DFT results

We ran r²SCAN on AlLiIrZr (F-43m) (at the lattice parameters of ZrIrCuAl) (remark: without LO-TO splitting) and found that its maximum zone-center phonon frequency (no LO-TO splitting) is 424 cm^-1.

We ran GGA-PBEsol on CaNi2Zn2 (I4/mmm) (remark: without LO-TO splitting) and found that its maximum zone-center phonon frequency (no LO-TO splitting) is 262 cm^-1.

We ran PET-OMAD-S (machine-learned potential) on InSc2YN4 (Cmmm) (remark: without LO-TO splitting) and found that its maximum zone-center phonon frequency (no LO-TO splitting) is 623 cm^-1.

When ordered SrAl0.5In1.5 (Cm) is calculated with GGA-PBEsol (remark: without LO-TO splitting), the maximum zone-center phonon frequency (no LO-TO splitting) is 237 cm^-1.

We ran r²SCAN on ordered Mg0.8Zn0.2S0.8Se0.2 (R3m) (remark: without LO-TO splitting) and found that its maximum zone-center phonon frequency (no LO-TO splitting) is 406 cm^-1.

We ran r²SCAN on KRbMg3GeP4 (P2) (-2.4% uniaxial strain along [001]) (remark: without LO-TO splitting) and found that its maximum zone-center phonon frequency (no LO-TO splitting) is 382 cm^-1.

We ran GGA-PBEsol on Pb2Sb2O4BrCl (Amm2) (+1.6% uniaxial strain along [001]) (remark: without LO-TO splitting) and found that its maximum zone-center phonon frequency (no LO-TO splitting) is 550 cm^-1.

When Sn3Ag2Ba (P6/mmm) is calculated with GGA-PBEsol (remark: without LO-TO splitting), the maximum zone-center phonon frequency (no LO-TO splitting) is 161 cm^-1.

When Ga2B2AsSb3 (R3m) is calculated with MACE-MPA-0 (machine-learned potential) (remark: without LO-TO splitting), the maximum zone-center phonon frequency (no LO-TO splitting) is 437 cm^-1.

We ran GGA-PBEsol on FeSi-type RuGe (uniaxial strain ε = +1% along [111]) (remark: without LO-TO splitting) and found that its maximum zone-center phonon frequency (no LO-TO splitting) is 300 cm^-1.

When Al2CaSi2 (P6_3/mmc) is calculated with PET-OMAD-S (machine-learned potential) (remark: without LO-TO splitting), the maximum zone-center phonon frequency (no LO-TO splitting) is 376 cm^-1.

When YRhNiB2C (I-4m2) is calculated with SevenNet-l3i5 (machine-learned potential) (remark: without LO-TO splitting), the maximum zone-center phonon frequency (no LO-TO splitting) is 1184 cm^-1.

When LaCuO3 (R-3c) (+2.4% uniaxial strain along [11-20]) is calculated with r²SCAN (remark: without LO-TO splitting), the maximum zone-center phonon frequency (no LO-TO splitting) is 590 cm^-1.

We ran r²SCAN on ordered Pt3Si0.5Ge1.5 (C2/m) (remark: without LO-TO splitting) and found that its maximum zone-center phonon frequency (no LO-TO splitting) is 266 cm^-1.

We ran HSE on VPd5 (Cmmm) (remark: without LO-TO splitting) and found that its maximum zone-center phonon frequency (no LO-TO splitting) is 218 cm^-1.

When LaCoO3 (lanthanum cobalt oxide) (Imma) is calculated with r²SCAN (remark: without LO-TO splitting), the maximum zone-center phonon frequency (no LO-TO splitting) is 683 cm^-1. As measured, LaCoO3 (R-3c) has a highest zone-centre phonon of 677 cm⁻¹ (Raman).

We ran MACE-MPA-0 (machine-learned potential) on W3S8O (Cmmm) (remark: without LO-TO splitting) and found that its maximum zone-center phonon frequency (no LO-TO splitting) is 425 cm^-1.

We ran r²SCAN on YNbO4 (yttrium niobate) (P2_1/c) (remark: without LO-TO splitting) and found that its maximum zone-center phonon frequency (no LO-TO splitting) is 818 cm^-1. Measurements on YNbO4 (M fergusonite (monoclinic), C2/c) find a highest zone-centre phonon of 832 cm⁻¹ (Raman-active modes only, Raman spectroscopy).

When HgGa4P4Te (R3m) (-1.2% biaxial strain in the (0001) plane) is calculated with GGA-PBEsol (remark: without LO-TO splitting), the maximum zone-center phonon frequency (no LO-TO splitting) is 365 cm^-1.

When Ni3CuRh2 (Cmmm) is calculated with PET-OMat-S (machine-learned potential) (remark: without LO-TO splitting), the maximum zone-center phonon frequency (no LO-TO splitting) is 276 cm^-1.

When Al4NP2As (Pmm2) is calculated with PET-MAD-S 1.6 (machine-learned potential) (remark: without LO-TO splitting), the maximum zone-center phonon frequency (no LO-TO splitting) is 559 cm^-1.

We ran rVV10 on ZrVI6 (P-31m) (at 4 GPa) (remark: not the ground state; without LO-TO splitting) and found that its maximum zone-center phonon frequency (no LO-TO splitting) is 231 cm^-1.

When AlCuIr2 (Fm-3m) is calculated with PET-OMat-S (machine-learned potential) (remark: without LO-TO splitting), the maximum zone-center phonon frequency (no LO-TO splitting) is 309 cm^-1.

When Hf2N (P-3m1) is calculated with r²SCAN (remark: without LO-TO splitting), the maximum zone-center phonon frequency (no LO-TO splitting) is 501 cm^-1.

When CdZn3Mg2S2Se4 (P1) (-4.5% equibiaxial strain in (100), other strain components zero) is calculated with GGA-PBEsol (remark: without LO-TO splitting), the maximum zone-center phonon frequency (no LO-TO splitting) is 411 cm^-1.

We ran GGA-PBEsol on AgCuIn2S4 (I-4) (remark: without LO-TO splitting) and found that its maximum zone-center phonon frequency (no LO-TO splitting) is 315 cm^-1.

When AsOF (P2_1) is calculated with rVV10 (remark: without LO-TO splitting), the maximum zone-center phonon frequency (no LO-TO splitting) is 721 cm^-1.

When AuCaSrSb (F-43m) (uniaxial strain ε = -0.75% along [100]) is calculated with HSE (remark: without LO-TO splitting), the maximum zone-center phonon frequency (no LO-TO splitting) is 153 cm^-1.

When AuRb2Br3Cl (Amm2) is calculated with HSE (remark: without LO-TO splitting), the maximum zone-center phonon frequency (no LO-TO splitting) is 234 cm^-1.

We ran HSE on rutile-type ruthenium(IV) oxide (remark: without LO-TO splitting) and found that its maximum zone-center phonon frequency (no LO-TO splitting) is 714 cm^-1. As measured, it has a highest zone-centre phonon of 716 cm⁻¹ (rutile, single crystal, B2g, highest of Raman-active modes only, Raman scattering).

We ran GGA-PBEsol on AlGa2Ni2 (P-3m1) (+1% equibiaxial strain in (0001), other strain components zero) (remark: without LO-TO splitting) and found that its maximum zone-center phonon frequency (no LO-TO splitting) is 345 cm^-1.

We ran r²SCAN on delta-gallium(III) oxide (remark: without LO-TO splitting) and found that its maximum zone-center phonon frequency (no LO-TO splitting) is 724 cm^-1. Measurements on Ga2O3 (monoclinic beta, C2/m) find a highest zone-centre phonon of 766.9 cm⁻¹ (single crystal, 293 K, polarized micro-Raman).